Experimentally, K2TeCl6 (phase not stated) has a highest zone-centre phonon of 301 cm⁻¹ (Raman-active A1g Te-Cl stretch, IR and Raman). r2SCAN+rVV10 gives K₂TeCl₆ (potassium hexachlorotellurate) (P2₁/c) (remark: without LO-TO splitting) a highest phonon wavenumber at q = 0 (without LO–TO splitting) of 284 cm-1. r2SCAN+rVV10 predicts that HgGeSe (P21/m) (remark: without LO-TO splitting) has a highest phonon wavenumber at q = 0 (without LO–TO splitting) of 174 cm-1. r2SCAN gives Ca₂SiS₄ (calcium thiosilicate) (Ama2) (remark: has imaginary modes; without LO-TO splitting) a highest phonon wavenumber at q = 0 (without LO–TO splitting) of 545 cm-1. r2SCAN+rVV10 predicts that K2ZnBr4 (P21) (remark: without LO-TO splitting) has a highest phonon wavenumber at q = 0 (without LO–TO splitting) of 227 cm-1. r2SCAN predicts that Cu2Ge3O8 (C2/m) (remark: without LO-TO splitting) has a highest phonon wavenumber at q = 0 (without LO–TO splitting) of 736 cm-1. r2SCAN gives SrNb₅O₈ (P4/m) (remark: without LO-TO splitting) a highest phonon wavenumber at q = 0 (without LO–TO splitting) of 600 cm-1. r2SCAN gives CsCu₃O₂ (P-3m1) (remark: without LO-TO splitting) a highest phonon wavenumber at q = 0 (without LO–TO splitting) of 628 cm-1. r2SCAN gives Ba3B2N4 (P212121) (remark: without LO-TO splitting) a highest phonon wavenumber at q = 0 (without LO–TO splitting) of 1742 cm-1. r2SCAN+rVV10 gives K₂Cd₂Te₂Se (C2/m) (remark: has imaginary modes; without LO-TO splitting) a highest phonon wavenumber at q = 0 (without LO–TO splitting) of 217 cm-1. r2SCAN gives BiB2O4(OH) (P31) (remark: without LO-TO splitting) a highest phonon wavenumber at q = 0 (without LO–TO splitting) of 3574 cm-1. r2SCAN+rVV10 predicts that SrBr₂·6H₂O (P321) (remark: without LO-TO splitting) has a highest phonon wavenumber at q = 0 (without LO–TO splitting) of 3653 cm-1. r2SCAN+U predicts that La₃MnO₆ (Cmc2₁) (remark: without LO-TO splitting) has a highest phonon wavenumber at q = 0 (without LO–TO splitting) of 607 cm-1. r2SCAN gives CuZn₂InSe₄ (I-42m) (remark: without LO-TO splitting) a highest phonon wavenumber at q = 0 (without LO–TO splitting) of 220 cm-1. r2SCAN gives CsTi₃O(PO₄)(P₂O₇)₂ (Cm) (remark: without LO-TO splitting) a highest phonon wavenumber at q = 0 (without LO–TO splitting) of 1246 cm-1. r2SCAN predicts that Cu2HgGeTeS3 (Cm) (remark: without LO-TO splitting) has a highest phonon wavenumber at q = 0 (without LO–TO splitting) of 351 cm-1. r2SCAN predicts that Ti₂GaN MAX phase (remark: without LO-TO splitting) has a highest phonon wavenumber at q = 0 (without LO–TO splitting) of 600 cm-1. Experiment gives NdOF (R-3m) a highest zone-centre phonon of 431.6 cm⁻¹ (powder, 1.7 K, Raman). r2SCAN gives NdOF (neodymium oxyfluoride) (Pnma) (remark: without LO-TO splitting) a highest phonon wavenumber at q = 0 (without LO–TO splitting) of 535 cm-1. r2SCAN+U gives ZnMnF₄ (P2₁/c) (remark: without LO-TO splitting) a highest phonon wavenumber at q = 0 (without LO–TO splitting) of 498 cm-1. r2SCAN+rVV10 gives Tl₂Hg₂PdCl₈ (C2/m) (remark: without LO-TO splitting) a highest phonon wavenumber at q = 0 (without LO–TO splitting) of 345 cm-1. r2SCAN predicts that Ba₃Ta₆Si₄O₂₆ (P-62m) (remark: without LO-TO splitting) has a highest phonon wavenumber at q = 0 (without LO–TO splitting) of 1196 cm-1. r2SCAN gives Rb₄SnO₄ (P-1) (remark: without LO-TO splitting) a highest phonon wavenumber at q = 0 (without LO–TO splitting) of 635 cm-1. r2SCAN predicts that Mn₇C₃ (Pnma) (remark: has imaginary modes; without LO-TO splitting) has a highest phonon wavenumber at q = 0 (without LO–TO splitting) of 563 cm-1. r2SCAN predicts that TiAuGa (F-43m) (remark: without LO-TO splitting) has a highest phonon wavenumber at q = 0 (without LO–TO splitting) of 229 cm-1. In the lab, SiC (3-layer polytype, F-43m) shows a highest zone-centre phonon of 795 cm⁻¹ (Raman). r2SCAN gives 21R-SiC (R3m) (remark: without LO-TO splitting) a highest phonon wavenumber at q = 0 (without LO–TO splitting) of 961 cm-1.